[hybrid DFT (HSE06)] AlSb (space group F-43m): calculated smallest direct gap = 2.247 eV [experimental value: smallest direct gap = 2.22 eV (zincblende, 298 K, electroreflectance)]
[PW91] rhombohedral In4Se3 (space group R-3m, rhombohedral): calculated band gap = 0.00 eV [experimental value: In4Se3 (Pnnm): band gap = 0.65 eV]
[SevenNet-l3i5 (machine-learned potential)] trigonal Al2Hf4CN (space group P-3m1, trigonal) (remark: without LO-TO splitting): top optical phonon = 531 cm⁻¹
[hybrid DFT (HSE06)] zinc-blende SiGe (space group F-43m, cubic): calculated smallest direct gap = 2.691 eV
[DFT-PBEsol] monoclinic AlInNSb (space group Cm, monoclinic), +2% (010) biaxial strain: lattice constant a = 17.38 Å, lattice constant b = 3.178 Å, lattice constant c = 5.906 Å, density = 5.748 g/cm³, mean distance to the nearest neighbour = 2.181 Å, longest distance from Al to its first shell of neighbours = 1.906 Å
[DFT-PBEsol] tetragonal Ti2SnPb3O9 (space group P4mm, tetragonal), under biaxial strain of -1.5% in the (001) plane, other dimensions fixed: mean distance to the nearest neighbour = 2.036 Å, shortest distance from O to its first shell of neighbours = 1.792 Å, longest distance from O to its first shell of neighbours = 2.215 Å
[PET-OMAD-S (machine-learned potential)] hexagonal MoN (space group P6_3/mmc, hexagonal), -1.6% (0001) biaxial strain: volume = 9.6 Å³ per atom [experimental value: unstrained MoN (P63mc): volume = 10.01 Å³/atom (diffraction)]
[hybrid DFT (HSE06)] ZrTiO4 (space group P2/c), +1% biaxial strain in the (010) plane (remark: doubtful: it includes the strain energy of another functional's geometry): energy relative to the unstrained cell = 1.808 meV/atom